According to LAK, ScYN2 (space group P4/mmm) (on the lattice of GdYN2) has a calculated Eg of 0.76 eV. According to DFT-LDA, PbSnCSe (space group P3m1) has a calculated Eg of 0.00 eV. According to r²SCAN, HfNbTi2Si4 (space group Pmmm) (at 2.5 GPa) has a calculated Eg of 0.00 eV. According to PBE+D3(BJ), InBi3Te3 (space group R3m) (+1% biaxial strain in the (0001) plane) has a calculated Eg of 0.00 eV. At the r2SCAN+rVV10 level, AlO (space group F-43m) shows a calculated Eg of 0.00 eV. According to HSE, Zn2NCl (space group P3m1) (+1% biaxial strain in the (0001) plane) has a calculated Eg of 1.14 eV. Measurements on unstrained Zn2NCl (Pna21) find a band gap of 3.21 eV. According to HSE06@PBE, 1T-HfSe2 (space group P-3m1) (+1% biaxial strain in the (0001) plane) has a calculated Eg of 1.06 eV. As measured, unstrained HfSe2 (P-3m1) has a band gap of 1.13 eV. At the WC level, ordered CdS0.2Se0.8 (space group I-4m2) shows a calculated Eg of 0.65 eV. At the GGA-PBEsol level, YSc2AlN4 (space group I-4m2) (+0.75% uniaxial strain along [100]) shows a calculated Eg of 0.32 eV. According to DFT-LDA, Zr4Co7Ge6 (space group Im-3m) (+3% uniaxial strain along [001]) has a calculated Eg of 0.00 eV. According to TPSS, TaWCN (space group Pmm2) (+1% biaxial strain in the (001) plane) has a calculated Eg of 0.00 eV. At the HSE06@PBE level, Y3TlZnP4 (space group P-43m) (at 2 GPa) shows a calculated Eg of 1.28 eV. At the rSCAN level, KNbSe3 (space group R3m) shows a calculated Eg of 0.31 eV. According to GW (G₀W₀@PBE), monoclinic NaOH (space group P21/m) (+0.75% biaxial strain in the (010) plane) has a calculated Eg of 5.86 eV. At the PBE+D3 level, Na3RbF4 (space group Imma) (Imma order with 50% unlike pairs) shows a calculated Eg of 4.94 eV. According to HSE, LiCl (space group P63mc) has a calculated Eg of 7.19 eV. Measurements on LiCl (rock-salt, Fm-3m) find a band gap of 9.5 eV (approximate). At the PBE+D3(BJ) level, ordered Si0.5Ge1.5N2O (space group P1) (-1.6% uniaxial strain along [010]) shows a calculated Eg of 3.16 eV. According to GGA-PBE, B1 RbBr has a calculated Eg of 4.29 eV. In the lab, RbBr (Fm-3m) shows a band gap of 7.4 eV (rocksalt). At the WC level, Pt2AuAg (space group C2/m) (+1.12% shear strain between [100] and [010]) shows a calculated Eg of 0.00 eV. According to MS2, ordered RuGe0.25Si0.75 (space group R3) (on the lattice of Fe4GeSi3) has a calculated Eg of 0.27 eV. At the PBE0 level, ordered Ba0.5Ca0.5TiO3 (space group Fm-3m) shows a calculated Eg of 4.05 eV. At the HSE level, ordered Ga0.5Al0.5Sb0.25P0.25As0.5 (space group Aem2) (-4.5% biaxial strain in the (010) plane) shows a calculated Eg of 0.73 eV. According to PBE0@PBE, Cs2ClBr (space group P4mm) (-1.5% biaxial strain in the (001) plane, other dimensions held) has a calculated Eg of 6.41 eV. According to HSEsol, ZnIn6SiN8 (space group P3m1) has a calculated Eg of 0.81 eV.